Computed values

DFT-HSE06 gives HfTeCl₂ (R3m, rhombohedral) (remark: without LO-TO splitting) a top zone-centre optical mode of 339 cm-1.
DFT-HSE06 predicts that CaSe₃ (Pc, monoclinic) (same cell size and shape as BaSe₃) (remark: doubtful: it relaxed to a cell whose proportions differ from the given one's by over 8%) has a theoretical band gap of 1.6 eV.
DFT-HSE06 gives Zn₃Se₂S (Cmc2₁, orthorhombic) a theoretical band gap of 2.8 eV.
DFT-r2SCAN gives Ti₂RuMoN₄ (P6̄m2, hexagonal) a calculated density of 7.317 g cm⁻³, a ⟨d_NN⟩ of 2.090 Å, a lattice parameter along the a axis of 2.884 Å, a cell length c of 10.99 Å and an average Ru-site bond length (6 nearest neighbors) of 2.281 Å.
PET-OMat-S+D3(BJ) (machine-learned potential) predicts that Cd4Se2STe (Pm) has an incompressibility of 48 GPa.
revTPSS gives Ca2YGa3 (P4/mmm) (remark: doubtful: it includes the strain energy of another functional's geometry) a formation enthalpy of -0.5 eV per atom.
DFT-r2SCAN predicts that Sc₃In₃HfSe₈ (R3̄m, rhombohedral) has a formation enthalpy of -1.4 eV per atom.
DFT-PBEsol predicts that Li₆Br₂I₃Cl (P1, triclinic) has a S-wave velocity of the polycrystalline material of 1.365 km/s and a θ_D from the mean sound velocity of 152.2 K.
SOGGA11 gives Ta₃GaC₂ (P6₃/mmc, hexagonal) a formation enthalpy of -0.8 eV per atom.
DFT-PBEsol predicts that Sr₂HfAlO₆ (Fm3̄m, cubic) has a volume per atom of 12 Å3/atom.
DFT-r2SCAN gives AlGaS3 (Cc) a m_h* (harmonic average over directions) of 1.508 m_e, a highest Gamma-point phonon wavenumber of the calculated cell of 497.8 cm-1 and a ΔH_mix relative to Ga₂S₃ (Cc) and Al₂S₃ (Cc) of 2.383 meV per atom.
DFT-PBEsol predicts that Li₃AgCl₄ (R3m, rhombohedral) (remark: without LO-TO splitting) has a top zone-centre optical mode of 407 cm-1.
DFT-r2SCAN gives monocalcium aluminate (CaAl₂O₄) (P2₁/m, monoclinic) (biaxially strained by -1.6% in the (001) plane) a volume per atom of 10 Å3/atom. When unstrained CaAl2O4 (P21/c) is measured, the volume is 12.76 Å³/atom (diffraction).
DFT-HSE06 gives Ba₂CaSeO₆ (Fm3̄m, cubic) a theoretical direct band gap of 4.436 eV.
MN15-L gives Rb₂PdO₂ (Immm, orthorhombic) a theoretical direct band gap of 1.940 eV.
optB88-vdW predicts that VMnZn (I4mm) has a volume per atom of 13 Å3/atom.
DFT-PBEsol gives NaLiSe (F4̄3m, cubic) (remark: without LO-TO splitting) a top zone-centre optical mode of 246 cm-1.
vdW-DF-cx predicts that Sc₂RhNi (P4/mmm, tetragonal) has a volume per atom of 16 Å3/atom.
DFT-HSE06 gives Ni₂InF₈ (C2/m, monoclinic) (remark: not the ground state) an electronic density of states near the Fermi level (within about 0.4 eV) of 0.185 states/eV per atom, an electron spin polarization in an energy window around E_F of 100 % and a maximum site-projected spin moment of 1.449 μB.
PET-OMAD-S+D3(BJ) (machine-learned potential) predicts that InZn₃GaSe₆ (R3m, rhombohedral) has a lowest zone-centre optic mode frequency (negative when imaginary) of 21.25 cm-1.
DFT-HSE06 predicts that Ba₃Cu₂Cd₂As₄ (P3̄m1, trigonal) has a lowest zone-centre optic mode frequency (negative when imaginary) of 38.20 cm-1.
r²SCAN+D3(BJ) gives Cd₂Sn₃O₈ (C2/m, monoclinic) (4.5 GPa) a theoretical direct band gap of 2.053 eV.
MACE-MPA-0 (machine-learned potential) predicts that MgAu₂GeS₄ (I4̄, tetragonal) has a formation enthalpy of -0.4 eV per atom.
PET-OMAD-S (machine-learned potential) gives MgCd₃S₂Se₂ (R3̄m, rhombohedral) an incompressibility of 73 GPa.